First-principles data

Ti2SiO [R3m] / GGA-PBEsol (remark: without LO-TO splitting) / highest Γ-point phonon frequency 510 1/cm
Mn₃Nb₂Sc [P4/mmm, no. 123], at 2 GPa / r2SCAN meta-GGA (remark: doubtful: the run may have ended in a false, metastable or unconverged electronic or spin state) / mean atomic volume 15.0 Å³ per atom
ordered ZrCuGe₀.₅Si₀.₅P [P-4m2, no. 115] / OFR2 / theoretical energy band gap 0.00 eV
InCu₄Mn [F-43m, no. 216], +1% uniaxial strain along [110] / SCAN+rVV10 / near-Fermi-level density of states (DOS, window half-width ≈ 0.2 eV) 0.312 states/eV per atom / spin polarisation in the vicinity of the Fermi level 28.11 % / maximum site-projected spin moment 4.163 μB [measured: unstrained InCu4Mn (P63mc): ordered moment 4.5 μB (for Mn, at 22 K, by neutron diffraction)]
Ag₂BaSiS₂Te₂ [C2, no. 5], +2.4% biaxial strain in the (001) plane, other dimensions held / HSE06 hybrid DFT / theoretical direct band gap 1.874 eV / E_strained − E_unstrained 6.094 meV atom⁻¹ / mean in-plane stress (negative in compression) 1.395 GPa
α-Bi₂Te₃, -3% uniaxial strain along [11-20] / DFT-LDA / theoretical direct band gap 0.391 eV [measured: unstrained Bi2Te3 (R-3m): smallest direct gap 0.18 eV]
Co₅Fe [P-62m, no. 189] / GGA-PBEsol (remark: without LO-TO splitting) / highest Γ-point phonon frequency 273 1/cm
VNb₅C₆ [P-3m1, no. 164] / r2SCAN meta-GGA / near-Fermi-level density of states (DOS, window half-width ≈ 0.4 eV) 0.392 states/eV per atom
alpha-V₂O₅ / GGA-PBEsol / mean atomic volume 12.7 Å³ per atom [measured: volume 12.65 Å³/atom (diffraction)]
ordered Ba₀.₅Ca₀.₅ [Fd-3m, no. 227], on the lattice of BaSr / DFT-LDA (remark: doubtful) / mean carrier speed at the Fermi energy 1.760 10⁵ m/s
Cs2RbZn3H9 [R-3m] / HSEsol / mean atomic volume 13.9 Å³ per atom
Ba4Sn3O10 [I4/mmm] / r2SCAN meta-GGA / formation energy from the elements -2.53 eV/atom
AlGaNP [P3m1, no. 156] / r2SCAN meta-GGA / minimum optical phonon frequency ω_min at the Γ point (imaginary modes negative) 116.5 1/cm
ordered In₀.₂₅Ga₀.₇₅Sb₀.₇₅As₀.₂₅ [Pmm2, no. 25], +1.5% uniaxial strain along [100], other dimensions held / MACE-MPA-0 (machine-learned potential) (remark: without LO-TO splitting) / highest Γ-point phonon frequency 214 1/cm
LuP₂O₄Cl [P4/mmm, no. 123] / GGA-PBEsol / near-Fermi-level density of states (DOS, window half-width ≈ 0.2 eV) 0.056 states/eV per atom
ZnAuRhZr [I-4m2, no. 119] / MACE-MPA-0 (machine-learned potential) / mean atomic volume 16.8 Å³ per atom
ordered Ba₀.₅Sr₀.₅PbO₃ [Imm2, no. 44] / GGA-PBEsol (remark: without LO-TO splitting) / highest Γ-point phonon frequency 593 1/cm
ordered Cs₁.₅Rb₀.₅Te [P-4m2, no. 115] / GGA-PBEsol / static relative permittivity 6.2
CuAl2-type NiZr₂ / HSE12s (remark: without LO-TO splitting) / highest Γ-point phonon frequency 208 1/cm
NiAsSe [Pmn2₁, no. 31] / SevenNet-l3i5 (machine-learned potential) / formation energy from the elements -0.32 eV/atom
ordered Rb₁.₅K₀.₅N₂F [Cm, no. 8] / HSE06 hybrid DFT / mean atomic volume 21.4 Å³ per atom
HfNb₅ [C2/m, no. 12] / SOGGA11 / near-Fermi-level density of states (DOS, window half-width ≈ 0.2 eV) 1.507 states/eV per atom
Al₂PbMn [I4/mmm, no. 139], on the lattice of MnGaAl2 / HISS / theoretical energy band gap 0.00 eV
RbK₂OBr [P4/mmm, no. 123] / MACE-MPA-0 (machine-learned potential) / minimum optical phonon frequency ω_min at the Γ point (imaginary modes negative) 45.76 1/cm